Calculated properties

According to PBEsol, MgZn₂Se₂Te [P3m1] has an elastic tensor component C13 of 33.10 GPa, an elastic tensor component C33 of 91.83 GPa, an elastic tensor component C44 of 15.32 GPa, an isotropic Poisson ratio (VRH) of 0.332, a longitudinal acoustic velocity (polycrystalline average) of 4.078 km s⁻¹ and a transverse sound velocity vt of the polycrystalline aggregate of 2.045 km s⁻¹.

According to PBEsol, GaAl₂P₃ [I4̄m2] (+0.8% uniaxial deformation along [001]) has a directionally averaged hole effective mass (harmonic mean) of 0.310 m_e, an elastic strain energy of 0.340 meV atom⁻¹ and a uniaxial stress σ (positive in tension) of 0.710 GPa.

At the PET-OMat-S (machine-learned potential) level, TiTaCN [P3m1] (remark: without LO-TO splitting) shows a highest Γ-point phonon frequency of 724 cm^-1.

In experiments on unstrained InP (F-43m), the volume is 25.41 Å³/atom (diffraction). According to PET-OMat-S (machine-learned potential), zinc-blende InP [F-43m] (-2.25% uniaxial strain along [001]) has a V/N of 26.3 Å^3/atom.

According to rev-vdW-DF2, NaSbF₆ [Fm3̄m] (at 1.5 gigapascals) has a calculated direct band gap of 5.254 eV.

According to PET-OMat-S (machine-learned potential), InGaBAs3 [Imm2] has an elastic Debye temperature θD of 318.9 K.

In the lab, unstrained BP (F-43m) shows a volume of 11.77 Å³/atom (diffraction). At the MACE-MPA-0 (machine-learned potential) level, zinc-blende BP [F4̄3m] (+0.75% uniaxial deformation along [111]) shows a V/N of 11.7 Å^3/atom.

According to optB88-vdW, ZrS [P6̄m2] (at the lattice parameters of TiS) (remark: without LO-TO splitting) has a highest Γ-point phonon frequency of 439 cm^-1.

As measured, Lu (P63/mmc) has a resistivity of 55.6 μΩ cm (hcp, 298 K). At the r2SCAN level, hexagonal close-packed Lu shows a bulk resistivity at room temperature of 51.4 micro-ohm cm.

According to PET-OMAD-S (machine-learned potential), Li₃As [P6₃/mmc] has an elastic tensor component C44 of 19.99 GPa, an isotropic Poisson ratio (VRH) of 0.163, a longitudinal acoustic velocity (polycrystalline average) of 5.431 km s⁻¹, a transverse sound velocity vt of the polycrystalline aggregate of 3.448 km s⁻¹ and an elastic Debye temperature θD of 450.4 K.

At the PBEsol level, ordered Ge₀.₂₅Si₀.₇₅ [P3m1] (+1.6% isotropic strain within the (0001) plane) shows an a-axis length of 3.933 Å, a c lattice constant of 6.360 Å, a density of 3.057 g/cm^3, an average nearest-neighbor distance ⟨dNN⟩ of 2.386 Å, a shortest Si–X distance (X in the first shell) of 2.371 Å and a distance from silicon to the furthest atom in its first coordination sphere of 2.424 Å.

At the PBEsol level, B1 MgS shows a CBM effective mass of 0.34 m_e.